According to PET-OMat-S (machine-learned potential), In$_{4}$P$_{3}$Sb (P3m1, #156) (on the lattice of In4As3Sb) has a polycrystalline shear modulus in the Voigt-Reuss-Hill approximation of 22.82 GPa, a VRH-averaged elastic modulus E of 55.17 GPa, a C$_{11}$ of 59.32 GPa, a C$_{12}$ of 15.88 GPa, a C$_{13}$ of 15.22 GPa and a C$_{33}$ of 74.33 GPa.
According to PET-OMAD-S+D3(BJ) (machine-learned potential), Mo$_{4}$S$_{7}$Se (Pm, #6) has a volume per atom of 17 Å^3/atom.
At the MACE-MPA-0 (machine-learned potential) level, NiMn intermetallic (R$\bar{3}$m, #166) (-3% biaxial strain in the (0001) plane) shows a volume per atom of 11 Å^3/atom. Measurements on unstrained NiMn (P4/mmm) find a volume of 11.89 Å³/atom (diffraction).
At the LDA (VWN) level, PbOS (P4/nmm, #129) shows a DOS within ~0.2 eV of E$_{F}$ of 0.769 states/eV per atom.
According to MACE-MPA-0 (machine-learned potential), calcium aluminum titanium oxide (CaAl$_{2}$TiO$_{6}$) (P4/mmm, #123) has an incompressibility of 187 GPa.
At the PET-OMAD-S+D3(BJ) (machine-learned potential) level, MgCdPI (P3m1, #156) (+1% biaxial strain in the (0001) plane, other dimensions held) (remark: without LO-TO splitting) shows a highest-frequency Γ mode without LO–TO splitting of 398 cm⁻¹.
At the GGA-PBEsol level, rock salt GaN (Fm$\bar{3}$m, #225) shows an energy relative to wurtzite of 340.1 meV/atom.
At the HSE06@PBE level, BC$_{2}$N (P222$_{1}$, #17) (at 4 GPa) shows a calculated band gap of 3.4 eV. Experiment gives BC2N (phase not stated) at ambient pressure a band gap of 2.1 eV (indirect, high-resolution EELS).
According to r²SCAN, barium tin oxide (BaSnO$_{3}$) (Imma, #74) (started as Pnma) (remark: doubtful: it includes the strain energy of another functional's geometry) has an energy relative to the Imma phase of 0.14 meV/atom.
According to GGA-PBE, WMoO6 (P4mm) (+1.6% uniaxial strain along [100]) (remark: without LO-TO splitting) has a highest-frequency Γ mode without LO–TO splitting of 972 cm⁻¹.
According to LDA, a free-standing 2D crystal of Sb$_{2}$Se$_{2}$Te has a reciprocal of the direction-averaged inverse hole effective mass of 0.429 mₑ.
At the GGA-PBE level, monoclinic Y$_{2}$O$_{3}$ (C2/m, #12) shows an incompressibility of 142 GPa. In experiments on it, the bulk modulus is 155 GPa (powder, pressure-volume equation of state).